DFT results

Cs16ClF15 (space group Fm-3m) by r²SCAN -> volume per atom 24.9 Å³/atom
CaZnGe (space group P63/mmc) by r²SCAN -> volume per atom 21.6 Å³/atom
KCuO2 (space group Cmcm) by HSE -> volume per atom 17.6 Å³/atom; vs experimental value: volume = 17.33 Å³/atom (diffraction)
RbScO2 (space group P63/mmc) by r²SCAN -> volume per atom 14.7 Å³/atom; vs experimental value: volume = 14.63 Å³/atom (diffraction)